Simulation summary

[r2SCAN+U] Li3Ti2V3O10 in P-1: volume = 10.2 Å³ per atom
[r2SCAN, Reuss's bound at 300 K] tetragonal ZnCu2Ni in P4/mmm: bulk modulus (Reuss bound) at room temperature calculated with r²SCAN = 156.6 GPa
[r2SCAN+rVV10] rhombohedral Al2Mg3Se6 in R-3m: calculated direct band gap = 1.86 eV
[r2SCAN] cubic lanthanum gallium garnet in Ia-3d: calculated direct band gap = 3.66 eV
[anisotropic Eliashberg theory in r2SCAN] tetragonal Cu2SmSi2 in I4/mmm: anisotropic Eliashberg T_c (r2SCAN, with any spin-orbit correction) = 0.0 K
[HSE06] orthorhombic Pa2Pb2O7 in Cmmm: high-frequency relative permittivity = 5.23, min. optical phonon freq. (Γ point) = 58 1/cm, ω_max(Γ) with LO–TO splitting = 697 1/cm
[r2SCAN] orthorhombic CdK2O2 in Pbcn: volume = 19.1 Å³ per atom; vs expt.: volume 19.20 Å³/atom (diffraction)
[r2SCAN+rVV10] monoclinic Al2PbBr8 in C2/m, (310)-oriented surface (remark: perhaps lowered by a distortion): surface energy σ = 0.11 J m⁻²
[r2SCAN+rVV10] BeCdGe2As4 in I-4: shear modulus μ = 42 GPa, tensile modulus = 104 GPa
[r2SCAN] 1T-silicon(IV) sulfide: calculated bandgap = 1.75 eV
[G0W0 from r2SCAN] orthorhombic Al3Au3Sr in Pmmn: G0W0 quasiparticle lifetime of electrons 2 eV above the Fermi level = 11.7 fs, inelastic mean free path of electrons at 2 eV from one-shot GW = 5.7 nm, inelastic mean free path of electrons at 5 eV from one-shot GW = 1.3 nm, hot-hole lifetime at 2 eV (G0W0) = 6.2 fs, hole λ_inel (2 eV, G₀W₀) = 4.3 nm
[r2SCAN] Fe3Zn10 in Fmm2: total magnetic moment per atom = 0.55 μ_B/atom
[r2SCAN] tetragonal Sn4InAg3Ba2 in P-4m2: total magnetic moment per atom = 0.00 μ_B/atom
[r2SCAN] Cu2SiSe2S in Cmc21: a-axis lattice thermal conductivity at room temperature (r2SCAN, phonon BTE) = 3.96 W/mK, lattice thermal conductivity along the b axis at room temperature (BTE, r2SCAN) = 3.95 W/mK, c-axis lattice thermal conductivity at room temperature from the Boltzmann transport equation with r2SCAN = 4.67 W/mK, thermal-conductivity-weighted median phonon mean free path at room temperature from r2SCAN BTE calculations = 193.0 nm, Tr(κ_L)/3 of the isotopically pure material at room temperature (BTE, r2SCAN functional) = 4.22 W/mK, proportion of heat-carrying phonon scattering due to four-phonon interactions in an r2SCAN BTE calculation at room temperature = 14.0 %
[r2SCAN+U] orthorhombic Mn2Mg11O13 in Immm (remark: without scattering by spins): average κ_L at room temperature without isotope scattering (r2SCAN+U, phonon BTE) = 19.57 W/mK
[r2SCAN] chalcopyrite ZnSiP2 in I-42d: Δω = ω(compressed) − ω_0 of the highest Raman-active mode at 1% linear compression = 19.6 1/cm
[phonons alone in r2SCAN, at 300 K] tetragonal ZnLa2O2 in I4/mmm: conduction-electron mean free path at room temperature calculated with r2SCAN plus any correction for spin-orbit interaction = 4.4 nm, intrinsic (phonon-limited) resistivity ρ at room temperature = 65.16 μΩ·cm
[r2SCAN+rVV10] monoclinic As2TeSe2 in C2/m, (201)-oriented surface: ionisation energy = 5.29 eV
[r2SCAN] ZnSiAsP in I212121: volume = 20.1 Å³ per atom
[r2SCAN+DMFT at 600 K with no U on the anions] tetragonal TiSc4N4 in I4/m: ∫σ_DMFT(ω)dω/∫σ_band(ω)dω for ħω below 0.5 eV = 99 %, DMFT luminous transmittance of a 10 nm thick film = 57.5 %, DMFT solar absorptance of a flat metal surface = 55 %, α(633 nm) from DMFT = 33.3 per μm, DMFT reflectance at 633 nm = 32 %, energy gap of the paramagnetic phase in the DMFT optical-response calculation = 0.0 eV
[r2SCAN] Ca2AuZn2P3 in P63/mmc: shear modulus μ = 42 GPa, tensile modulus = 106 GPa
[r2SCAN] orthorhombic WTi in Cmmm: hyperbolic window width ΔE = 0.00 eV, metric chroma (C*) = 6, CIELAB L* = 77.2, redness (a*) = 4, b* color value (+ yellow, − blue) = 4, minimum ħω_p over polarizations = 6.57 eV
[r2SCAN] orthorhombic Zn4AuPt2 in Cmmm: total magnetic moment per atom = 0.00 μ_B/atom
[r2SCAN] Tc2Al in I4/mmm, (107) surface: vacuum work function = 4.08 eV